Computed values

GGA-PBEsol predicts that rock salt AlN has a crystal density of 4.083 g/cm^3, a mean NN distance of 2.027 Å, an a of 4.055 Å and a ⟨d⟩ from the Al site to its 6 NNs of 2.027 Å. In the lab, it shows a = 4.045 Å (rock-salt (B1), X-ray powder diffraction). In the lab, AlN (phase not stated) shows a density of 3.26 g/cm³ (298 K, hexagonal). LDA gives Lu2AsBi [R-3m] (on the lattice of Lu2PBi) a N(E) within ~0.2 eV of EF of 0.229 states/eV per atom and a ⟨vF⟩ of 6.764 10⁵ m/s. HSE06@PBE gives MgCdZn2Se4 [Amm2] a calculated direct band gap of 2.202 eV. CHGNet 0.3.0 (machine-learned potential) gives LaScO3 [C2/m] (at 12 GPa) a volume per atom of 13 Å³ per atom. In the lab, LaScO3 (Pnma) at ambient pressure shows a volume of 13.31 Å³/atom (diffraction).